compound  space group  system  theory  remark  top optical phonon [cm⁻¹]  measured
ordered Hf0.25Zr0.75O2  I-42m, tetragonal  -  r²SCAN  without LO-TO splitting  709  -
rocksalt NdO  -  -  PET-OMat-S (machine-learned potential)  without LO-TO splitting  349  -
Li2YBiS4  C2/m  -  revPBE  without LO-TO splitting  283  -
ordered Sn0.5Ge0.25Si0.25  P-4m2, tetragonal  pressurized to 4.5 GPa  DFT-LDA  without LO-TO splitting  373  -
ScCu3Al2O6  C2/m, monoclinic  -  GGA-PBEsol  without LO-TO splitting  733  -
Mg3CdZn2S6  P3m1, trigonal  -  MACE-MPA-0+D3(BJ) (machine-learned potential)  without LO-TO splitting  395  -
WSSe  -  2D form, ε_biax = +2% in plane  GGA-PBEsol  without LO-TO splitting  411  -
MoS2  -  2D form  r²SCAN  without LO-TO splitting  471  -
BaB6  Pm-3m, cubic  under biaxial strain of +3% in the (111) plane  AM05  without LO-TO splitting  1067  -
TiMoAlC  P-3m1, trigonal  pressurized to 6 GPa  PET-OMat-S (machine-learned potential)  without LO-TO splitting  678  -
LuGa2AlO6  R3, rhombohedral  -  MACE-MPA-0+D3(BJ) (machine-learned potential)  without LO-TO splitting  667  -
2H-Ag  -  biaxially strained by +1.5% in the (0001) plane, cell otherwise fixed  GGA-PBE  without LO-TO splitting  148  -
chalcopyrite CuInSe2  -  pressurized to 2 GPa  DFT-LDA  without LO-TO splitting  233  CuInSe2 (I-42d) at ambient pressure: highest zone-centre phonon 212 cm⁻¹ (unpolarised far-infrared reflectivity)
TiNbCo4  F-43m, cubic  -  PET-OMat-S (machine-learned potential)  without LO-TO splitting  360  -
Cd2AsCl  P3m1, trigonal  -  PW91  without LO-TO splitting  204  -
hcp Y  P63/mmc, hexagonal  -  BLYP  without LO-TO splitting  136  -